HSE06 run on monoclinic aluminum orthoniobate finished: E_form = -2.95 eV per atom
r²SCAN+rVV10 run on beta-magnesium silver antimonide finished: E_form = -0.23 eV per atom
r²SCAN+U+rVV10 run on monoclinic FeWCl₅ (C2/m) finished: E_form = -1.13 eV per atom
HSE06 run on tetragonal RbCaSb (P4/nmm) finished: E_form = -0.91 eV per atom
r2SCAN run on orthorhombic SrCa(CO₃)₂ (Pmc2₁) finished: E_form = -2.45 eV per atom
r2SCAN run on cubic PbOsO₃ (Fd3̄m) finished: E_form = -1.13 eV per atom
PBE run on B2 ScRu (Pm3̄m) finished: E_form = -0.51 eV per atom [experimental value: formation enthalpy -89 kJ/mol (powder, direct synthesis calorimetry)]
r2SCAN run on tetragonal calcium metatantalate (CaTa₂O₆) (P4/mmm) finished: E_form = -3.24 eV per atom